1. InLiO (P4/mmm, tetragonal): LDA N(E) within ~0.4 eV of E_F 0.160 states/eV per atom
2. monoclinic InSe, two-dimensional (2D) nanosheet, 4 layers: PBE+D3(BJ) conduction band minimum below the vacuum level 4.2 eV; vs expt.: InSe (layered, R3m): electron affinity 4.45 eV (few layers)
3. Janus SnSSe (P3m1, trigonal), two-dimensional (2D) nanosheet, 3 layers: LDA computed direct band gap 0.937 eV
4. HgSnCO (R3m, rhombohedral), (11-20) surface plane, 3.6 Å film: r²SCANh VBM depth below vacuum 5.7 eV
5. Cd5S4Te (I-4m2): PBEsol ΔE_f -0.6 eV/atom
6. Sn5Ge4Si (Cm, monoclinic), Sb substitutional on Sn (SbSn) (site 3 of 5), 1 in 15: PBEsol N(E) within ~0.4 eV of E_F 0.151 states/eV per atom
7. HfVO4 (Cmmm, orthorhombic), (0 1 0) surface plane, 6.7 Å film: revPBE (remark: doubtful) net magnetization 0.2 μ_B/atom
8. FeB-type TiSi (Pnma, orthorhombic), (0 1 0) surface plane, 11.0 Å film: PBE N(E) within ~0.2 eV of E_F 0.579 states/eV per atom
9. Ni2B (I4/mcm): r²SCAN+rVV10 N(E) within ~0.4 eV of E_F 0.621 states/eV per atom
10. Mn2Cu3 (C2/m, monoclinic), (1 0 0) surface plane, 7.3 Å film: PBEsol N(E) within ~0.2 eV of E_F 0.822 states/eV per atom, spin polarization near E_F -34.24 %, largest single-site spin moment (m_max) 3.773 μB
11. HgP4 (P21/c), (010) surface, 7.8 Å film: r²SCAN conduction band minimum below the vacuum level 4.5 eV
12. CoNiSi4 (R-3m), As substituting for Si (10-fold site), 1 in 16: PBEsol substitutional energy 1.0 eV